crystal	symmetry	functional	volume [Å³/atom]	lab value
MgZn2-type Fe2Zr	-	r2SCAN	15.0	Fe2Zr (Fd-3m): volume 14.83 Å³/atom (diffraction)
orthorhombic MnYbO3	-	r2SCAN+U	10.9	volume 11.02 Å³/atom (diffraction)
Ni2Te3O8	C2/c	r2SCAN+U+rVV10	13.9	-
Cu2V2O7	P-1	r2SCAN+U	12.2	volume 12.24 Å³/atom (diffraction)
Y6Sb5	C2/m	r2SCAN	31.6	-
Y3CuGeSe7	P63	r2SCAN	23.5	-
Zr2B	R-3m	r2SCAN	17.0	-
Ca2MgB2O6	C2/m, No. 12	r2SCAN	10.3	-
Al7Au3Sm	R-3c, No. 167	r2SCAN	18.0	volume 17.86 Å³/atom (diffraction)
TcP3	Pnma, No. 62	r2SCAN	15.4	-
Ti2NbB4	Immm	r2SCAN	9.9	-
BiInTe	Pnma	r2SCAN+rVV10	34.5	-
GaTi6C3	P21/m, No. 11	r2SCAN	13.1	-
Ir2ScB2	I4/mmm, No. 139	r2SCAN	12.3	-
BiFeO3	P4mm	r2SCAN+U	13.3	BiFeO3 (R3c): volume 12.47 Å³/atom (295 K, diffraction)
HgCa4O5	C2/m, No. 12	r2SCAN	13.9	-